First-principles data

Task: estimate the PBEsol result for Mg<sub>2</sub>BaSb<sub>2</sub> (space group No. 164).
Answer: volume 31.7 Å³/atom
Experimentally, it has a volume of 31.92 Å³/atom (diffraction).

Q: What does r²SCAN+SOC give for ZnNb<sub>2</sub>Ta<sub>3</sub> (space group No. 123)?
A: The volume is 17.3 Å³/atom.

Q: What does PET-OMat-S (machine-learned potential) give for AlNiRuTi (space group No. 216)?
A: The volume is 13.5 Å³/atom.

Q: What does r²SCAN+rVV10 give for Zn<sub>2</sub>MgSrGe<sub>2</sub> (space group No. 164) (-1.6% biaxial strain in the (0001) plane)?
A: The volume is 20.1 Å³/atom.

Task: estimate the PBEsol result for InGaZnO<sub>4</sub> (IGZO) (space group No. 160) (at 16 GPa).
Answer: volume 10.8 Å³/atom

Task: estimate the AM05 result for Ta2Ti2GeSi (space group P4mm).
Answer: volume 15.5 Å³/atom

Q: What does optB88-vdW give for CsZnTlF4 (space group I4mm) (+2% uniaxial strain along [001])?
A: The volume is 18.5 Å³/atom.

Task: estimate the PET-OMAD-S+D3(BJ) (machine-learned potential) result for N3Cl (space group Cmc21) (at 8 GPa).
Answer: volume 11.9 Å³/atom

Task: estimate the HISS result for Zr<sub>2</sub>N<sub>2</sub>Se (space group No. 194) (at 4 GPa).
Answer: volume 14.7 Å³/atom

Task: estimate the r2SCAN result for AuY<sub>2</sub>O<sub>2</sub> (space group No. 139).
Answer: volume 17.8 Å³/atom

Task: estimate the SOGGA11 result for AlGaNP (space group No. 156).
Answer: volume 15.1 Å³/atom

Task: estimate the SevenNet-0 (machine-learned potential) result for PtCo<sub>3</sub>N (space group No. 221).
Answer: volume 10.5 Å³/atom

Q: What does r2SCAN give for InBAl<sub>2</sub>Sb<sub>4</sub> (space group No. 82)?
A: The volume is 27.5 Å³/atom.

Task: estimate the HSE06 result for Hg<sub>4</sub>CdMgTe<sub>6</sub> (space group No. 156) (+1.5% biaxial strain in the (0001) plane).
Answer: volume 35.8 Å³/atom

Q: What does MS2 give for hexagonal molybdenum phosphide (+0.5% biaxial strain in the (0001) plane)?
A: The volume is 14.5 Å³/atom.
As measured, unstrained MoP (P-6m2) has a volume of 14.35 Å³/atom (diffraction).

Q: What does AM05 give for InNiY (space group No. 189)?
A: The volume is 19.5 Å³/atom.